GGA-PBEsol run on Hf₃Ir₂CuAl₃ (space group #157), indium replacing iridium, 1 in 6 finished: density of states within about 0.4 eV of the Fermi level = 0.405 states/eV per atom
rVV10 run on Sb₂Te₅ (space group #12), two-dimensional crystal, 2 layers finished: theoretical smallest direct gap = 0.690 eV
GGA-PBEsol run on LiLaAg₂P₂ (space group #164) finished: lowest optical phonon at the zone centre (negative if imaginary) = 79.82 cm⁻¹
GGA-PBEsol run on TiTaW (112̄0) surface (space group #156), 11.3 Å film finished: surface energy = 2.64 J/m2
HISS run on Sc₂Te₃ (space group #70) finished: theoretical smallest direct gap = 0.992 eV
rVV10 run on 4H-SnS₂, palladium replacing tin, 1 in 8 finished: theoretical widest gap near the Fermi level = 0.782 eV, theoretical gap between filled and empty levels = 0.782 eV; vs expt.: undoped SnS2 (4-layer polytype, P63mc): band gap 2.22 eV (optical absorption)
r2SCAN+rVV10 run on Mo3S4 (space group R-3), Sb substituting for Mo, 1 in 12 finished: substitution energy = 3.69 eV
B1WC run on BiInO3 (space group Pnma), Tl substituting for In, 1 in 8 finished: theoretical widest gap near the Fermi level = 3.213 eV, theoretical gap between filled and empty levels = 3.213 eV
r2SCAN+rVV10 run on MnS₂O₆F₂ (space group #147), neutral sulfur vacancy, 33-atom cell, from the pure elements (remark: doubtful) finished: formation energy = 10.20 eV
HSE12+SOC run on CuHg₂BS₄ (100) surface (space group #82), 5.4 Å film finished: electron affinity = 3.01 eV
r2SCAN+SOC run on scheelite DyVO₄ (001) surface, 5.6 Å film finished: ionization energy = 6.50 eV
GGA-PBEsol run on Mg₃La₃PdIn₂ (space group #189) finished: elastic constant C33 = 81.65 GPa, elastic constant C44 = 36.26 GPa, Poisson's ratio (Hill average) = 0.299, longitudinal speed of sound in a polycrystal = 3.840 km/s, transverse speed of sound in a polycrystal = 2.057 km/s, elastic Debye temperature = 230.3 K